Calculated properties

Calculations on Au6 Cu2 Zn1 (space group P-1, no. 2) with PBEsol+D3(BJ) (remark: doubtful: it includes the strain energy of another functional's geometry) yield a ΔH_mix relative to Au2Cu (C2/m) and Au2Zn (C2/m) of -6.474 meV per atom. With DFT (PBEsol), we obtain for In1 N3 Sc2 (space group Immm, no. 71) (at 10 GPa) a volume per atom of 11 Å³ per atom. Calculations on Zr2Si (space group I4/mcm) with TM yield a heat of formation of -0.9 eV/atom. Measurements on it find a formation enthalpy of -49.8 kcal/mol, or -0.72 eV/atom (298 K). Calculations on Al4 V2 Y1 (space group I4/mmm, no. 139) with DFT (LDA) yield a volume per atom of 16 Å³ per atom. With hybrid DFT (HSE06), we obtain for ScCuSnS3 (space group P21/m) a lowest zone-center optical phonon frequency (negative if imaginary) of 46.95 cm^-1. With rev-vdW-DF2, we obtain for RbAgCaH4 (space group I4mm) a calculated lowest direct bandgap of 1.976 eV. Calculations on Au1 Zn4 Zr1 (space group P6/mmm, no. 191) with AM05 yield a heat of formation of -0.3 eV/atom. With DFT (LDA), we obtain for Cs3ClBr2 (space group P-3m1) a volume per atom of 41 Å³ per atom. Calculations on K1 Se4 Ta1 Tl2 (space group I-42m, no. 121) with r2SCAN+D3(BJ) yield a mean high-frequency relative permittivity of 6.091, an orientationally averaged refractive index in the long-wavelength limit of 2.468 and a double refraction (n_e − n_o) of -0.307. Calculations on PbSiGe2 (space group Pmm2) with hybrid DFT (HSE06) yield an elastic Debye temperature θ_D of 287.6 K. With DFT (PBEsol), we obtain for AgZr6Al (space group P4/mmm) a volume per atom of 20 Å³ per atom. Calculations on Co2 Cu1 Si2 (space group P4/mbm, no. 127) with hybrid DFT (HSE06) (remark: doubtful: it includes the strain energy of another functional's geometry) yield a heat of formation of -0.2 eV/atom. With HSE12, we obtain for Cu1 Ti2 V3 (space group R-3m, no. 166) a mean density of states in a window of roughly ±0.2 eV centred on E_F of 0.745 states/eV per atom. Calculations on Ir5 Pt3 (space group P4/mmm, no. 123) (at 7.5 GPa) with r2SCAN-L yield a mean density of states in a window of roughly ±0.2 eV centred on E_F of 1.315 states/eV per atom. With HISS, we obtain for B1 C1 Mn4 (space group I422, no. 97) a volume per atom of 8 Å³ per atom. With vdW-DF-cx, we obtain for Ir1 Mo2 Si3 (space group P4/mmm, no. 123) (+1% biaxial strain in the (110) plane) a calculated band-gap energy of 0.0 eV. With DFT (PBEsol), we obtain for Ba2 O6 Y1 Zr1 (space group C2/m, no. 12) (+2.4% biaxial strain in the (001) plane) a volume per atom of 16 Å³ per atom. With HISS, we obtain for Hf2 N3 Y1 (space group P-3m1, no. 164) a calculated band-gap energy of 0.0 eV. With MACE-MPA-0 (machine-learned potential), we obtain for zinc-blende CdTe (space group F-43m) (-0.8% uniaxial strain along [110]) a volume per atom of 37 Å³ per atom. In the lab, unstrained CdTe (F-43m) shows a volume of 34.01 Å³/atom (diffraction). With N12, we obtain for Au1 Co1 P1 (space group P4/nmm, no. 129) (remark: doubtful: it relaxed to a cell whose proportions differ from the given one's by over 8%) a mean density of states in a window of roughly ±0.2 eV centred on E_F of 0.939 states/eV per atom, a single-crystal elastic constant C11 of 74.16 GPa, a single-crystal elastic constant C12 of 300.9 GPa, a single-crystal elastic constant C13 of 172.2 GPa, a single-crystal elastic constant C33 of 280.8 GPa and a single-crystal elastic constant C44 of -40.13 GPa. Calculations on Ge1 Pt1 S2 Se1 (space group C2/m, no. 12) with optB88-vdW yield a heat of formation of -0.4 eV/atom. Calculations on C1 Ga2 (space group P63/mmc, no. 194) with DFT (PBEsol) yield a mean density of states in a window of roughly ±0.2 eV centred on E_F of 0.097 states/eV per atom, an intraband plasma frequency ω_p (isotropic average) of 2.475 eV, a basal-plane Drude plasma energy ħω_p of 1.814 eV, a free-carrier plasma energy in the c direction of 3.435 eV, a bulk resistivity × MFP, directional mean of 47.81 10⁻¹⁶ Ω m² and an ab-plane ρ × λ of 79.98 10⁻¹⁶ Ω m². Calculations on Ag1 Al1 S4 Si1 (space group I-4, no. 82) with r2SCAN+D4 yield a heat of formation of -0.9 eV/atom. Calculations on Au1 S2 Sc1 (space group P3m1, no. 156) with HISS+SOC yield an electron effective mass m* of 0.86 mₑ. Calculations on Ca1 Ga1 Ti1 (space group P4/nmm, no. 129) (on the lattice of CaScGa) with DFT (r2SCAN) yield a phonon contribution to the basal-plane electrical resistivity at 300 K of 36.26 uOhm cm, a 300 K lattice-scattering resistivity along c of 75.24 uOhm cm, a dimensionless electron–phonon coupling λ_el-ph of 0.196 and an average distance an electron travels between collisions at 300 K of 7.124 nm. Calculations on Mn1 Ni5 (space group Cmmm, no. 65) with DFT (PBEsol) yield a mean density of states in a window of roughly ±0.2 eV centred on E_F of 1.168 states/eV per atom, a spin polarisation near the Fermi level of -19.17 %, a shear modulus (VRH average) of 105.8 GPa, a polycrystalline Young's modulus (Hill) of 271.6 GPa, a largest single-site spin moment (m_max) of 3.046 μ_B and a Hill-averaged Poisson ratio of 0.284. With DFT (PBEsol), we obtain for hexagonal lithium iodide a volume per atom of 32 Å³ per atom. In experiments on LiI (Fm-3m), the volume is 27.00 Å³/atom (diffraction). Calculations on Hf1 N3 Nb1 Zr1 (space group P3m1, no. 156) with hybrid DFT (HSE06) yield a single-crystal elastic constant C33 of 470.4 GPa, a single-crystal elastic constant C44 of 222.7 GPa, a Hill-averaged Poisson ratio of 0.254, a longitudinal wave velocity of the polycrystalline aggregate of 7.283 km/s, a polycrystalline shear wave velocity of 4.180 km/s and an elastic Debye temperature θ_D of 616.0 K. Calculations on C2 N2 Nb3 Ti1 (space group I4/mmm, no. 139) with DFT (r2SCAN) yield a volume per atom of 11 Å³ per atom. Calculations on Cd3 Mg1 Se1 Te3 (space group R3m, no. 160) with DFT (PBEsol) yield a bulk modulus K of 42 GPa. Calculations on La2 Lu1 N1 Sn1 (space group P4/mmm, no. 123) with DFT (PBEsol) (remark: without LO-TO splitting) yield an ω_max(Γ) of 361 cm^-1. Calculations on ordered Ba0.5Sr0.5O (space group P4/mmm, no. 123) with MACE-MPA-0 (machine-learned potential) yield a volume per atom of 20 Å³ per atom.